Calculations on rhombohedral Mg$_2$Co$_3$Ga in R$\bar{3}$m (+1% biaxial strain in the (0001) plane) with AM05 yield a magnetization M of 0.63 μB/atom.
Calculations on CuAgMnSiTe4 in I-4 with LDA yield a magnetization M of 0.62 μB/atom.
In experiments on GdTaO4 (C2/c), the saturation moment per atom is 1.147 μB (powder, saturating magnetisation at 2 K and 9 T). Calculations on GdTaO4 in P2/c with TASK yield a magnetization M of 1.17 μB/atom.
Calculations on trigonal Ba$_2$TiMnSe$_6$ in P$\bar{3}$m1 (+2.25% biaxial strain in the (0001) plane) with SCAN (remark: not the ground state) yield a magnetization M of 0.30 μB/atom.
Calculations on tetragonal Co$_2$ZnSn in I4/mmm with PBEsol yield a magnetization M of 0.09 μB/atom.
Calculations on hexagonal tricobalt nitride with PBEsol+SOC yield a magnetization M of 0.67 μB/atom.
Calculations on tetragonal MnSi$_2$ (manganese disilicide) in P4/mmm with PBEsol yield a magnetization M of 0.12 μB/atom.
With HSE12, we obtain for trigonal V$_2$CrS$_6$ in P$\bar{3}$1m a magnetization M of 0.45 μB/atom.